Q: What does r²SCAN+rVV10+SOC give for Na₂LaBiTeS₃ (No. 6)?
A: The atomic volume is 27 Å³/atom.

Q: What does PET-OMat-S (machine-learned potential) give for Y3Sc2AlN6 (P3m1)?
A: The atomic volume is 13 Å³/atom.

Task: estimate the DFT (r2SCAN) result for Al4P3Sb (R3m) (+1.2% uniaxial strain along [0001]).
Answer: atomic volume 23 Å³/atom

Q: What does DFT (LDA) give for Ba₃MgO (No. 221) (biaxially strained by +2% in the (001) plane)?
A: The atomic volume is 32 Å³/atom.

Task: estimate the DFT (LDA) result for PbSnSSe (No. 160) (+1.6% [11̄00] uniaxial strain).
Answer: atomic volume 26 Å³/atom

Task: estimate the optB88-vdW result for HfSeH₂ (No. 166).
Answer: atomic volume 13 Å³/atom

Q: What does DFT-PBEsol give for Nb₅V₃Au₄ (No. 1)?
A: The atomic volume is 16 Å³/atom.

Q: What does rMS-RPBEl give for ScBi₂O₄Br (No. 123)?
A: The atomic volume is 17 Å³/atom.

Task: estimate the hybrid DFT (HSE06) result for Sn2Pb3Si3 (R3m).
Answer: atomic volume 29 Å³/atom

Task: estimate the DFT (r2SCAN) result for BaSe₂S (No. 113) (-2% [100] uniaxial strain).
Answer: atomic volume 28 Å³/atom

Q: What does BEEF-vdW give for kesterite CZTS (biaxially strained by -1.2% in the (001) plane)?
A: The atomic volume is 21 Å³/atom.
In the lab, unstrained Cu2ZnSnS4 (I-4) shows a volume of 20.02 Å³/atom (293 K, diffraction).

Task: estimate the DFT-PBEsol result for V₃MoRu₂ (No. 123).
Answer: atomic volume 13 Å³/atom

Q: What does PET-OMat-S (machine-learned potential) give for Li₅CdCu₄ (No. 65)?
A: The atomic volume is 14 Å³/atom.

Q: What does hybrid DFT (HSE06) give for Ba₂CuO₂Se (No. 123)?
A: The atomic volume is 20 Å³/atom.

Task: estimate the DFT-PBEsol result for AgScS₂ (No. 122).
Answer: atomic volume 23 Å³/atom

Task: estimate the r²SCAN-L result for CsCl-type ruthenium aluminide.
Answer: atomic volume 13 Å³/atom
Experiment gives RuAl (Pm-3m) a volume of 13.39 Å³/atom (diffraction).

Task: estimate the SevenNet-l3i5 (machine-learned potential) result for BaRuF6 (R-3m).
Answer: atomic volume 15 Å³/atom

Q: What does GFN1-xTB (tight binding) give for In₃Al₂As₅ (No. 160) (+4.5% [0001] uniaxial strain)?
A: The atomic volume is 25 Å³/atom.

Task: estimate the optPBE-vdW result for Mg₂BeHgZn₂Te₆ (No. 5).
Answer: atomic volume 31 Å³/atom

Task: estimate the HSEsol result for TiPtGe (No. 187).
Answer: atomic volume 15 Å³/atom

Task: estimate the hybrid DFT (HSE06) result for MgZr₃As (No. 221).
Answer: atomic volume 25 Å³/atom

Q: What does DFT (LDA) give for WPt₂Al (No. 123)?
A: The atomic volume is 14 Å³/atom.

Q: What does DFT (LDA) give for RbKZn₂Bi₂ (No. 164)?
A: The atomic volume is 32 Å³/atom.

Q: What does PET-OMAD-S (machine-learned potential) give for cadmium diarsenide (No. 98) (under an applied pressure of 3 GPa)?
A: The atomic volume is 23 Å³/atom.